r2SCAN, of the electrons alone, at long wavelengths predicts that high-temperature monoclinic BiPO₄ has an optical birefringence of 0.109 and a refraction index of 1.959.

DFT-PBEsol gives ZrGaAl₂ (I4/mmm) a volume per atom of 17.2 Å^3/atom.

r2SCAN+rVV10 gives Cs₃(PF₆)₂I (R3̄c) a net magnetization of 0.00 μB per atom.

r2SCAN+rVV10 gives β-ZnC₂O₄ a ρ of 3.62 g/cm^3, an E_hull (compound itself excluded from the hull) of 85 meV per atom and an atomization energy per atom of 5.44 eV atom⁻¹.

DFT-r2SCAN predicts that Na₂Pb₂O₃ (I2₁3) has a heat of formation of -1.36 eV atom⁻¹.

r2SCAN+rVV10 gives ZrI₂ (R3m) an electron effective mass in the lightest direction of 0.516 m_e, an electron effective mass in the heaviest direction of 0.634 m_e, an electron effective mass for density of states calculations of 1.903 m_e, an energy separation to the next conduction band at the CBM of 1.11 eV, an effective hole mass mh* along the direction of smallest mass of 0.413 m_e and a largest principal effective mass of holes of 41.474 m_e.

DFT-r2SCAN predicts that HfTa₃C₄ (Pm3̄m) has a ρ of 14.02 g/cm^3, an E_hull (compound itself excluded from the hull) of 10 meV per atom, an atomization energy per atom of 8.39 eV atom⁻¹ and a D(EF) of 0.27 per eV per atom.

DFT-r2SCAN gives BaRhPdPt₃ (P6̄m2) a net magnetization of 0.00 μB per atom.

DFT-PBEsol predicts that double perovskite Ba₂YSbO₆ has a heat of formation of -2.77 eV atom⁻¹.

DFT-r2SCAN gives rutile TaO₂ (type: anatase) a relative energy of the anatase form of 29 meV per atom.

DFT-r2SCAN predicts that TiTa₃S₈ (P3̄m1) has a net magnetization of 0.00 μB per atom.

r2SCAN with spin-orbit coupling predicts that AgHg₂Te₂I (Imm2) has a r2SCAN spin splitting at the valence band maximum of 10 meV, a r2SCAN Rashba coefficient αR at the valence band maximum of 0.91 eV Å, a r2SCAN share of the spin texture along one axis near the VBM of 93 %, a r2SCAN overall share of valence-band-edge spins along a single axis of 90 % and a spin splitting at the bottom of the conduction band with the r2SCAN meta-GGA of 17 meV.

r2SCAN+rVV10 gives RbHgCl₂ (Cmmm) a heat of formation of -1.31 eV atom⁻¹.

DFT-r2SCAN predicts that ilmenite-type TiSnO₃ has a computed Kane energy EP of the lowest direct interband transition of 0.84 eV.

DFT-r2SCAN gives Ba₂Nb₅O₈N (P4/mmm) a net magnetization of 0.00 μB per atom.

DFT-HSE06 predicts that orthorhombic NbO(PO4) (Pnma) has a computed direct band gap of 3.76 eV.

DFT-HSE06 gives LiMnN2 (P63/mmc) a computed VBM–CBM gap of 1.00 eV.

As measured, Nb3Pt (Pm-3n) has a volume of 17.13 Å³/atom (diffraction). DFT-r2SCAN gives A15 Nb₃Pt a volume per atom of 17.3 Å^3/atom.

r2SCAN with spin-orbit coupling predicts that Ta₃W₂NiSi₃ (Amm2) has a Fermi-surface-averaged spin splitting in r²SCAN of 86 meV.

r2SCAN+rVV10, from the optical spectrum predicts that KAcThTe₄S₂ (I4mm) has a Drude plasma frequency of 5.42 eV.

DFT-r2SCAN gives KBaAu₄ (P6/mmm) a ρ(300 K) for 8 nm × 8 nm wire from r2SCAN of 31.8 uOhm cm.

DFT-r2SCAN gives Y₂N (I4₁/amd) a heat of formation of -1.21 eV atom⁻¹.

DFT-r2SCAN gives Zr₃Ru₃SbAs₂ (P6̄2m) a volume per atom of 17.3 Å^3/atom.

r2SCAN+rVV10 predicts that Ac₄Pb₃ (I4̄3d) has a heat of formation of -0.79 eV atom⁻¹.